Computed values

* Sc₂Sb₄O₈BrCl in I4/mmm: hybrid DFT (HSE06) electron band mass 0.27 m0
* ZnPtSn in F-43m: r2SCAN+rVV10 heat of formation -0.51 eV/atom
* fct CoPt: r2SCAN+SOC DOS near EF (about ±0.2 eV) 0.785 states/eV per atom, largest local spin magnetic moment μ_spin 2.143 Bohr magnetons, maximum magnitude of the site-projected orbital moment 0.073 Bohr magnetons [measured: ordered moment = 1.7 μB (for Co, on a powder)]
* ZrICl in P1, Cm-type ordering: PET-MAD-S 1.6+D3(BJ) (machine-learned potential) V/N 28.5 Å³ per atom
* W5Sn in Cmmm: SOGGA DOS near EF (about ±0.2 eV) 0.741 states/eV per atom
* W₂Ir₃Ru₃ in P-3m1: DFT-PBEsol V/N 14.1 Å³ per atom
* Pb₃Ni₂O₅ in Cmmm: DFT (LDA) (remark: doubtful: it includes the strain energy of another functional's geometry) heat of formation -1.13 eV/atom
* Hg₂SSe in P3m1: Stillinger-Weber (force field) bulk modulus B0 59 GPa
* Ba₂CaUO₆ in Fm-3m: MACE-MPA-0 (machine-learned potential) V/N 16.9 Å³ per atom
* Mn₆ZnSiN₂ in P4/mmm: DFT (r2SCAN) (remark: doubtful) heat of formation -0.33 eV/atom
* Sn₄N₅ in C2/m: hybrid DFT (HSE06) theoretical energy band gap 0.00 eV
* Au₅Mn₂Sb in I4/mmm: vdW-DF-cx theoretical energy band gap 0.00 eV
* BeCdHgS₃ in P3m1: DFT-PBEsol (remark: without LO-TO splitting) ω_max(Γ) 599 cm⁻¹
* Nb₂Rh in Fmmm: PET-OMat-S (machine-learned potential) (remark: without LO-TO splitting) ω_max(Γ) 211 cm⁻¹
* Hf₄MnPd₃ in P4/mmm: LDA (VWN) DOS near EF (about ±0.2 eV) 0.811 states/eV per atom
* LiHfIrSi in F-43m: TPSS heat of formation -0.78 eV/atom
* Bi₄Sc₄Se₈TeS₃ in Pm, in the unit cell of Bi₄As₄Se₈TeS₃: HSE06+D3(BJ) theoretical energy band gap 1.29 eV
* Cs₂YbBrCl₃ in Cmme: DFT-PBEsol transverse elastic wave velocity in the polycrystal 1.444 km s⁻¹, Debye temperature (elastic) 146.2 K
* PbAu2SiSe4 in I222: optB88-vdW (remark: doubtful: it relaxed to a cell whose proportions differ from the given one's by over 8%) hole effective mass (harmonic mean over directions) 0.564 m0
* MnTeS₂ in R-3m: DFT-PBEsol a-axis length 3.350 Å, c-axis lattice parameter 23.50 Å, volumetric mass density 5.378 g/cc, average nearest-neighbour interatomic distance 2.392 Å, minimum distance from S to its nearest neighbors 2.296 Å, largest S–ligand distance in the first coordination shell 2.296 Å
* C₄H₉Cl₂F₃O₃PSSb in P2₁/c: r2SCAN+D3(BJ) heat of formation -0.81 eV/atom
* FeCo₂Pt₄Ni in P2/m: DFT-PBEsol a-axis length 4.525 Å, b 2.671 Å, c-axis lattice parameter 8.802 Å, volumetric mass density 16.14 g/cc, average nearest-neighbour interatomic distance 2.623 Å, lattice parameter β (conventional cell) 101.7 °
* InGa6N7 in R3m, -1.5% uniaxial strain along [1-100], other dimensions held: DFT-PBEsol hole effective mass (harmonic mean over directions) 0.529 m0, strain energy Es 2.894 meV per atom, uniaxial stress (+ tensile, − compressive) -5.007 GPa
* C2H3N in P21/c, at 3 GPa: r2SCAN+D3(BJ) a-axis length 3.620 Å, b 7.600 Å, c-axis lattice parameter 7.270 Å, volumetric mass density 1.373 g/cc, average nearest-neighbour interatomic distance 1.110 Å, minimum distance from C to its nearest neighbors 1.087 Å [measured: C2H3N (P21/c): a = 4.102, b = 8.244, c = 7.97 Å (single crystal, 201 K, single-crystal X-ray diffraction, on the paper's own axes)]